## CaIrSn3 (space group I4mm), neutral antisite iridium on the calcium sublattice, calculated in a cell of 25 atoms
DFT (r2SCAN) results
average outward breathing displacement of the defect's nearest neighbours: -0.181 Å
max. displacement of host atoms: 2.043 Å

## Ti3AlC (space group Pm-3m), Nb substituting for Al, 25% Nb
PBEsol+DMFT results
largest local d moment surviving at long times in the paramagnet: 0.195 μB
largest unscreened (instantaneous) d-shell local moment: 1.776 μB

## PtBiSe (space group P213)
DFT (r2SCAN) results
V/N: 22.9 Å^3/atom

## Ti6C5 (space group C2/m)
DFT (PBEsol) results
electronic density of states near the Fermi level (within about 0.4 eV): 0.302 states/eV per atom
G_VRH: 172.5 GPa
modulus of elasticity (Hill average): 410.1 GPa
VRH Poisson's ratio: 0.189
polycrystalline longitudinal sound velocity: 9.640 km/s
transverse acoustic velocity vT in polycrystalline form: 5.972 km/s

## Ba2MoO4 (space group I4/mmm), neutral molybdenum vacancy, calculated in a cell of 35 atoms
TM results
electronic density of states near the Fermi level (within about 0.4 eV): 0.321 states/eV per atom

## As2Se3 (space group P-3m1), sheet, 3 layers
HISS results
computed band-gap energy: 1.23 eV
experiment: bulk As2Se3 (phase not stated): optical gap 1.78 eV (single crystal, 298 K, photon energy where absorption coefficient is 100 cm-1)

## IrAl3 (space group P6_3/mmc), arsenic-on-iridium substitution, with 12.5% arsenic
DFT (PBEsol) results
electronic density of states near the Fermi level (within about 0.4 eV): 0.261 states/eV per atom

## Ca4AuAgN2 (space group Amm2)
SevenNet-l3i5+D3(BJ) (machine-learned potential) results
V/N: 19.4 Å^3/atom

## PdNb2S6 (space group C2/m), freestanding sheet, 1L
rev-vdW-DF2 results
electronic density of states near the Fermi level (within about 0.2 eV): 0.163 states/eV per atom

## MgCd6Te7 (space group Cm)
DD-r2SCANH results
computed maximum gap around the Fermi energy: 1.938 eV
computed ε(lowest unoccupied) − ε(highest occupied): 1.938 eV

## HfMoCN (space group P31m), In substituting for Mo (3-fold site), 1 in 9
DFT (r2SCAN) results
electronic density of states near the Fermi level (within about 0.4 eV): 0.304 states/eV per atom

## Ba3Au2Ge4 (space group C2/m)
DFT (r2SCAN) results
ΔHf: -0.72 eV per atom

## MgPb3S3Se (space group Amm2)
DFT (PBEsol) results
V/N: 24.5 Å^3/atom

## UCuAs2 (100) surface (space group P4/nmm), thickness t = 3.9 Å
DFT (PBEsol) results
computed band-gap energy: 0.00 eV

## Mg3HfNi4 (110) surface (space group P4/mmm), thickness t = 4.3 Å
DFT (PBEsol) results
γ_surf: 1.36 J m-2

## Ba4AlInSn2As2 (space group Pm)
DFT (PBEsol) results
incompressibility: 25 GPa

## Ag2HgI4 (space group I-42m), (101) surface, 11.3 Å film
HSE12s results
computed band-gap energy: 2.76 eV
experiment: Ag2HgI4 (I-4): band gap 2.45 eV (nanostructure, diffuse reflectance)

## IrCuAl2 (space group Fm-3m)
DFT (PBEsol) results
electronic density of states near the Fermi level (within about 0.4 eV): 0.376 states/eV per atom

## RuFeRhGa (space group F-43m), manganese-on-ruthenium substitution, sublattice concentration 1/8
DFT (PBEsol) results
electronic density of states near the Fermi level (within about 0.4 eV): 0.713 states/eV per atom
degree of spin polarisation around EF: 27.11 %
M_tot per cell: 33.93 μB
maximum spin magnetic moment on a single atom: 3.064 μB

## CdZnS2 (space group Pm), selenium-on-sulfur substitution (site 4 of 8), sublattice concentration 1/16
TPSSh results
computed maximum gap around the Fermi energy: 2.121 eV
computed ε(lowest unoccupied) − ε(highest occupied): 2.121 eV

## W3Se5Te (space group Cm)
vdW-DF3-opt2 results
computed band-gap energy: 0.92 eV

## Fe4CoPt3 (space group I4/mmm), (100) surface, 9.4 Å film
HISS results
remark: doubtful: the cells may be in different spin or electronic states, so their differences needn't come from the stated change
vacuum work function: 4.43 eV

## LaBrI2, freestanding sheet
hybrid DFT (HSE06) results
computed maximum gap around the Fermi energy: 3.599 eV
computed ε(lowest unoccupied) − ε(highest occupied): 3.599 eV

## In8P3As5 (space group P3m1), neutral arsenic vacancy (site 4 of 5), calculated in a cell of 48 atoms
OFR2 results
remark: doubtful
M_tot per cell: 0.332 μB
maximum spin magnetic moment on a single atom: 0.037 μB

## CaZnO2 (space group P3_121)
MACE-MPA-0 (machine-learned potential) results
ΔHf: -2.25 eV per atom

## NiCu2AgAl (space group Pm)
DFT (r2SCAN) results
mean separation ⟨d⟩ between copper and its 12 closest neighbors: 2.645 Å
mean separation ⟨d⟩ between silver and its 12 closest neighbors: 2.688 Å

## SnGe5Si2 (space group I-4), lead-on-tin substitution, sublattice concentration 1/5
r2SCAN+rVV10 results
substitution energy E_sub: 0.59 eV

## Ga8S8Te3Se (space group Pmm2)
GW (G0W0 from r2SCAN) results
computed band-gap energy: 3.54 eV

## HfAuN (100) surface (space group I4/mmm), thickness t = 7.7 Å
hybrid DFT (HSE06) results
computed band-gap energy: 0.00 eV

## Ni2Cu2Al3 (space group R3m), (11-20) surface, 5.4 Å film
r2SCAN+rVV10 results
electronic density of states near the Fermi level (within about 0.2 eV): 0.551 states/eV per atom

## Na2Li2HfO4 (001) surface (space group C2/m), thickness t = 18.4 Å
BEEF-vdW results
remark: doubtful: it includes the strain energy of another functional's geometry
γ_surf: 0.49 J m-2

## CdSe (space group P42/mnm)
hybrid DFT (HSE06) results
computed lowest direct bandgap: 1.651 eV
experiment: CdSe (P63mc): band gap 1.74 eV (300 K)